DFT results

Within DFT-r2SCAN, AuYGe (space group #186) is found to have a volume per atom of 20.9 Å3/atom. As measured, it has a volume of 20.52 Å³/atom (diffraction).

Within r²SCAN+DMFT at 600 K, paramagnetic, IrMn4Te5 (space group #194) (double counting: following, bands: r2scan, kelvin: 600) is found to have an energy gap from paramagnetic DMFT of 0.0 eV, a maximum persistent local magnetic moment along one axis in the paramagnetic state (DMFT) of 4.77 μ_B and a maximum root-mean-square z component of the instantaneous local moment in DMFT of 4.79 μ_B.